Simulation summary

According to WC, Pb2HfSnO6 (P4/mmm) has a conduction-band effective mass of 0.28 mₑ.

At the SevenNet-0+D3(BJ) (machine-learned potential) level, Li2PbGeS4 (I-4) shows a formation energy of -0.85 eV atom⁻¹.

According to optB86b-vdW, ThB₆ (Pm3̄m) ((001) in-plane biaxial strain of +0.8%) has a DOS within ~0.2 eV of EF of 0.235 states/eV per atom.

At the PBE+D3(BJ) level, PtSeTe (P3m1) (under 0.5 GPa) shows a mean atomic volume of 21.6 Å^3/atom.

At the PBE level, TiSnBa₂O₆ (P4mm) shows a computed Eg^dir of 2.712 eV.

According to PBE, CaFeOS (Cmc21) (at 8 GPa) has a largest S–ligand distance in the first coordination shell of 2.260 angstrom and a ΔV/V0 of -9.313 %.

At the PET-OMAD-S (machine-learned potential) level, cubic SnRbI₃ shows a modulus of rigidity (Hill average) of 6.42 GPa, an E_VRH of 16.79 GPa, a single-crystal elastic constant C11 of 41.50 GPa, a single-crystal elastic constant C12 of 1.12 GPa, a single-crystal elastic constant C44 of 2.21 GPa and a ν_VRH of 0.308.

According to PET-OMat-S (machine-learned potential), SnIn (P6₃/mmc) (remark: doubtful: it relaxed to a cell whose proportions differ from the given one's by over 8%) has a formation energy of 0.06 eV atom⁻¹.

In experiments on SnMg2 (Fm-3m), the shear modulus is 34.2 GPa (Voigt average from measured stiffnesses), the C11 is 82.4 GPa, the C12 is 20.8 GPa (300 K) and the C44 is 36.6 GPa (sound velocities). At the PBEsol level, cubic SnMg₂ shows a modulus of rigidity (Hill average) of 29.06 GPa, an E_VRH of 71.58 GPa, a single-crystal elastic constant C11 of 77.56 GPa, a single-crystal elastic constant C12 of 27.85 GPa, a single-crystal elastic constant C44 of 32.27 GPa and a ν_VRH of 0.231.

According to PBEsol, Li4Au2SiSn (R3m) has a mean atomic volume of 15.1 Å^3/atom.

According to Stillinger-Weber (force field), ordered ZnSe₀.₅Te₀.₅ (Pmn2₁) (Pm-ordered, unlike-pair fraction 50%) has a mean atomic volume of 25.6 Å^3/atom.

At the PBEsol level, Pt2Pb7Sn (Cm) (-0.5% biaxial strain in the (001) plane) (remark: doubtful: the k-mesh, or the interpolation on it, may be too coarse) shows a DOS within ~0.2 eV of EF of 0.532 states/eV per atom.

At the PET-OMat-S (machine-learned potential) level, W4Pt3 (I4mm) shows a formation energy of -0.09 eV atom⁻¹.

At the PBE level, Bi₂GaTl (P4/mmm) shows a mean atomic volume of 29.6 Å^3/atom.

At the MACE-MPA-0 (machine-learned potential) level, Pb2ZrTiO6 (Pmm2) (+0.5% biaxial strain in the (001) plane) shows a mean atomic volume of 14.7 Å^3/atom.

At the PET-OMat-S (machine-learned potential) level, ordered VWSn₀.₂₅Si₀.₇₅ (P4̄3m) shows a formation energy of 0.66 eV atom⁻¹.